Computed values

When Pb<sub>4</sub>Sn<sub>2</sub>Mg<sub>2</sub>Te<sub>3</sub>S<sub>5</sub> in #1 is calculated with PBEsol, the formation enthalpy is -0.56 eV/atom.
We ran r²SCAN on a nickel-on-silver substitution (Ni<sub>Ag</sub>) (site 2 of 3) in Ag<sub>5</sub>Cu<sub>4</sub> in #12 (substituted fraction x = 1/20) and found that its density of states within about 0.4 eV of the Fermi energy is 0.316 states/eV per atom.
We ran HSE06 on a neutral yttrium vacancy (V<sub>Y</sub>) (next to 8 Pt, 2 Sc and 4 Y) in Y<sub>5</sub>ScPt<sub>6</sub> in #12 (supercell size: 24 atoms) and found that its density of states within about 0.4 eV of the Fermi energy is 0.505 states/eV per atom.
When the (110) surface plane of AgTeSe<sub>4</sub> in #13 (7.9 Å thick) is calculated with PET-OMat-S (machine-learned potential), the surface energy γ is 0.05 J m-2.
We ran HSE06 on Re substituting for Zn in ilmenite-type ZnGeO3 in R-3 (1 in 8) (remark: doubtful: the moment doesn't fit the electron count, so bands are partly filled on this k-mesh) and found that its calculated width of the largest electronic gap close to E<sub>F</sub> is 2.950 eV, its calculated ε(lowest unoccupied) − ε(highest occupied) is 0.000 eV, its M<sub>tot</sub> per cell is 1.25 Bohr magnetons and its largest local magnetic moment (spin contribution) is 1.156 Bohr magnetons.
We ran HSE06 on Cu<sub>2</sub>InGaTe<sub>4</sub> in #121 and found that its calculated width of the largest electronic gap close to E<sub>F</sub> is 0.817 eV and its calculated ε(lowest unoccupied) − ε(highest occupied) is 0.817 eV. Measurements on Cu2InGaTe4 (alloy, I-42d) find a band gap of 1.27 eV (film, optical absorption).
When the (001) surface plane of FrCdI<sub>3</sub> in #12 (18.2 Å thick) is calculated with HSE03, the ionization potential (IP) is 6.49 eV.
When an antimony-on-tellurium substitution (Sb<sub>Te</sub>) (site 6 of 8) in Cd<sub>3</sub>Zn<sub>5</sub>Te<sub>8</sub> in #8 (substituted fraction x = 1/24) is calculated with PBEsol, the ΔE<sub>sub</sub> is 1.44 eV.
When a cadmium-on-zinc substitution (Cd<sub>Zn</sub>) (next to 5 Ir, 1 Sr and 4 Zn) in SrIr<sub>5</sub>Zn<sub>7</sub> in #5 (substituted fraction x = 1/14) is calculated with PBEsol, the density of states within about 0.4 eV of the Fermi energy is 0.588 states/eV per atom.
When Sc substituting for Pt in 1T-PtSe2 in P-3m1 (1 in 9) is calculated with MS1, the density of states within about 0.4 eV of the Fermi energy is 0.202 states/eV per atom.
When a lanthanum-on-calcium substitution (La<sub>Ca</sub>) in Ca<sub>2</sub>NbNi<sub>3</sub>As<sub>4</sub> in #21 (substituted fraction x = 1/6) is calculated with PBEsol, the density of states within about 0.4 eV of the Fermi energy is 0.502 states/eV per atom.
We ran r²SCAN on the (001) surface of Ta2NbMo8 in C2/m (13.7 Å film) and found that its nearest-neighbor distance averaged over all atoms is 2.669 Å, its film thickness (nucleus to nucleus) is 12.73 Å and its shortest nearest-neighbor distance is 2.489 Å.